crystal  space group  system  method  volume [Å³/atom]  measured
CuAl  P4/nmm, tetragonal  -  GGA-PBE  14  CuAl (C2/m): volume 14.03 Å³/atom (diffraction)
GeSi2O6  C2, monoclinic  -  rigid-ion Morse (force field)  14  -
Al2B4N3Sb3  Amm2, orthorhombic  -  DFT-LDA  16  -
PbSi3  Fmm2, orthorhombic  -  GGA-PBE  26  -
Mg3ZnO4  R-3m  +0.5% uniaxial strain along [0001]  PBE+D3(BJ)  9  -
SnTiPbBaO6  P4/nmm, tetragonal  -  GGA-PBEsol  13  -
Heusler AlPd2Mn  Fm-3m, cubic  -  GGA-PBEsol  14  -
MoWSi4  P2, monoclinic  uniaxial strain ε = +3% along [100]  GGA-PBEsol  14  -
Ru2CaSrO6  I-42m, tetragonal  (100)-plane biaxial strain: +1.5%  MACE-MPA-0 (machine-learned potential)  12  -
dhcp Al  -  -  EAM (force field)  17  Al (Fm-3m): volume 16.41 Å³/atom (diffraction)
Ca2CdGe  Fmmm  -1% uniaxial strain along [001]  PET-OMat-S (machine-learned potential)  26  -
NiPtFeMn  Pmmm, orthorhombic  -  GGA-PBEsol  12  -
AuSO3  P21/m, monoclinic  -  PBE+D3(BJ)  14  -
Sn2GeSi  P-4m2  at 3 GPa  r2SCAN+SOC  27  -
FeSi-type RuSi  P213  -  PET-MAD-S 1.6 (machine-learned potential)  13  -
Ba2CeCu3O7  Pmmm  -  GGA-PBEsol  13  -
CuGeO2  Cmc21  -  GGA-PBE  12  -
MgGeN2  P21/c  -  SevenNet-0 (machine-learned potential)  13  -
AlInO3  R32, rhombohedral  -  PBE+D3  11  -
NiRu2  P4/nmm, tetragonal  -  GGA-PBEsol  12  -
A15 Mo3Al  Pm-3n  -1.2% biaxial strain in the (001) plane  r²SCAN  15  -
Sc2O3  C2/m  -  rigid-ion Morse (force field)  12  Sc2O3 (Ia-3): volume 11.89 Å³/atom (296 K, diffraction)
TiHf4CN4  R3m, rhombohedral  uniaxial strain ε = -0.75% along [11-20]  GGA-PBE  11  -
L11 CuNi  R-3m, rhombohedral  at p = 2 GPa  MEAM (force field)  11  -
NbTaAg2O6  R3, rhombohedral  -  GGA-PBEsol  12  -
rock-salt CdTe  Fm-3m  -  PET-OMat-S (machine-learned potential)  29  CdTe (F-43m): volume 34.01 Å³/atom (diffraction)
SnSiGe2O8  P-1  -  r²SCAN  10  -
InGa2N3  P63mc  -  SevenNet-l3i5 (machine-learned potential)  13  -
AlGaP2  P3m1, trigonal  at p = 20 GPa  MACE-MPA-0 (machine-learned potential)  18  -
zinc-blende SiGe  F-43m  -  TPSS  22  -
PdPtK4F12  R-3m, rhombohedral  -  PET-MAD-S 1.6 (machine-learned potential)  15  -
rock-salt SiC  Fm-3m  -  r²SCAN  8  SiC (R3m): volume 10.33 Å³/atom (diffraction)